Calculated properties

As measured, HfSiSe (P4/nmm) has a density of 8.65 g/cm³ (tetragonal, X-ray density). When HfSiSe in #129 is calculated with DFT-PBEsol, the ρ is 8.97 g/cm³ and the N(EF) is 0.14 per eV per atom.
When ScLi4TeBr5 in #12 is calculated with DFT (r2SCAN), the net spin moment is 0.00 μ_B/atom.
When Rb2LiScCl6 in Fm-3m is calculated with r2SCAN+rVV10, the formation energy is -2.43 eV atom⁻¹.
Experiment gives Cr3Pt (Pm-3n) a volume of 13.03 Å³/atom (diffraction). When Cr3Pt in Pm-3n is calculated with BEEF-vdW, the V/N is 13.7 Å³/atom.
When Mo6HoS8 in #148 is calculated with r2SCAN+rVV10 (remark: 4f moments left out), the net spin moment is 0.00 μ_B/atom.
We ran r2SCAN, of the electrons alone, at long wavelengths on Ba2LuPaO6 in Fm-3m and found that its optical index n is 2.030 and its optical birefringence is 0.000.
We ran PBEsol, Reuss's bound at 300 K on Ir2PrB2 in #70 and found that its Reuss-averaged bulk modulus at 300 K (PBEsol) is 198 GPa.
When Co5Mg2SiB2 in #127 is calculated with DFT (r2SCAN), the ρ is 6.42 g/cm³, the formation energy ΔEcp relative to the most competing phases is -42 meV per atom, the cohesive energy Ec is 4.69 eV atom⁻¹ and the N(EF) is 0.22 per eV per atom.